Formula & Symmetry & System & Functional & Remark & Result & expt. \\
\hline
orthorhombic perovskite sodium tantalate & #62 & - & DFT-PBEsol & - & volume per atom 11.8 Å^3/atom & volume = 12.54 Å³/atom (diffraction) \\
ZrSiGe$_{2}$ & #160 & - & DFT (LDA) & - & ΔH$_{f}$ 0.28 eV per atom & - \\
alpha-cesium lead chloride & - & - & SevenNet-l3i5 (machine-learned potential) & - & volume per atom 37.8 Å^3/atom & volume = 35.22 Å³/atom (diffraction) \\
Pb2RuTaO6 & Pmm2 & - & rev-vdW-DF2 & - & theoretical density 10.09 g/cm3; average nearest-neighbor distance 2.098 angstrom; lattice constant a 4.031 angstrom; b-axis length 8.019 angstrom; c 4.035 angstrom; average Ru-site bond length (5 nearest neighbors) 2.023 angstrom & - \\
Mn$_{2}$Fe$_{2}$PdNi$_{3}$ & #99 & [001] axis strained by +1.5%, remaining dimensions unchanged & DFT-PBEsol & - & net spin moment 1.86 μ_B/atom & - \\
Mg$_{2}$SnSiN$_{4}$ & #82 & (100) biaxial strain, ε = +0.75% & DFT-PBE & - & volume per atom 12.6 Å^3/atom & - \\
layered perovskite Sr$_{2}$MoO$_{4}$ & #139 & uniaxially strained by -2.4% along [110] & DFT-PBEsol & - & lattice constant a 3.854 angstrom; c 12.85 angstrom; theoretical density 5.834 g/cm3; average nearest-neighbor distance 2.114 angstrom; shortest center-to-vertex distance in the Mo coordination polyhedron 1.927 angstrom; longest Mo–X distance (X = first-shell neighbor) 2.103 angstrom & unstrained Sr2MoO4 (K2MgF4 type, I4/mmm): a = 3.92, c = 12.84 Å \\
TiTaGe$_{2}$ & #25 & (100) biaxial strain, ε = +2% & SCAN & - & DOS within ~0.2 eV of E$_{F}$ 0.416 states/eV per atom; average electron speed at the Fermi level 6.200 10⁵ m/s & - \\
chromium(III) oxide & #167 & uniaxially strained by -0.75% along [0001] & MACE-MPA-0 (machine-learned potential) & - & volume per atom 10.2 Å^3/atom & unstrained Cr2O3 (R-3c): volume = 9.64 Å³/atom (diffraction) \\
Ga$_{5}$SbSe$_{9}$ & - & ultrathin sheet & DFT-PBEsol & - & ΔH$_{f}$ -0.43 eV per atom & - \\
ordered Bi$_{2}$S$_{1.5}$Te$_{1.5}$ & - & ultrathin sheet & DFT-HSE06 & - & IP 6.19 eV & - \\
BaMg$_{2}$Pb$_{2}$ & #129 & (001) biaxial strain, ε = +0.75% & DFT-PBEsol & - & lattice constant a 4.972 angstrom; c 12.15 angstrom; theoretical density 6.641 g/cm3; average nearest-neighbor distance 3.072 angstrom; shortest center-to-vertex distance in the Ba coordination polyhedron 3.781 angstrom; longest Ba–X distance (X = first-shell neighbor) 3.937 angstrom & unstrained BaMg2Pb2 (CaBe2Ge2 type, P4/nmm): a = 5, c = 12.11 Å (X-ray diffraction), density = 6.5 g/cm³ (measured density) \\
ordered Sn$_{0.25}$Ge$_{0.125}$Si$_{0.625}$ & #6 & (100) biaxial strain, ε = +1.5% & B3PW91 & - & calculated electronic band gap 0.99 eV & - \\
Ga$_{2}$AlAsSb$_{2}$ & #44 & - & MS2 & - & ΔH$_{f}$ -0.23 eV per atom & - \\
Ag$_{6}$ZnSn & #25 & at 10 GPa & PW91 & - & DOS within ~0.2 eV of E$_{F}$ 0.313 states/eV per atom & - \\
In$_{2}$AlGaN$_{3}$As & #8 & - & PET-OMat-S (machine-learned potential) & without LO-TO splitting & highest phonon wavenumber at q = 0 (without LO–TO splitting) 625 cm-1 & - \\